Computed values

DFT-r2SCAN run on K2TeO4 [#139] finished: cell volume per atom = 14.9 A^3/atom; vs measured: K2TeO4 (Pnma): volume = 18.52 Å³/atom (diffraction)
DFT-r2SCAN run on Hf2MoPd [#123] finished: cell volume per atom = 18.1 A^3/atom
DFT-PBEsol run on B20 RuGe [P213] finished: cell volume per atom = 14.1 A^3/atom
DFT-r2SCAN run on Pb16Zn4Ti3SnNb8O48 [#8] finished: cell volume per atom = 13.6 A^3/atom
DFT-HSE06 run on Zr11VO24 [#1] finished: cell volume per atom = 11.6 A^3/atom
DFT-HSE06 run on CsInP2S7 [#5] finished: cell volume per atom = 28.6 A^3/atom
r2SCAN+rVV10 run on LaAlGe2O7 [P21/c] finished: cell volume per atom = 12.4 A^3/atom
r2SCAN+D4 run on Cd2TeI3 [#14] finished: cell volume per atom = 38.9 A^3/atom
DFT-HSE06 run on Zn2SnGeAs4 [I-4] finished: cell volume per atom = 24.1 A^3/atom
DFT-r2SCAN run on Zr4CoPd [#124] finished: cell volume per atom = 19.2 A^3/atom
DFT-r2SCAN run on perovskite-type SmRh3B finished: cell volume per atom = 14.9 A^3/atom; vs measured: volume = 14.76 Å³/atom (diffraction)
r2SCAN+rVV10 run on Ti4VSiSb2 [#140] finished: cell volume per atom = 16.8 A^3/atom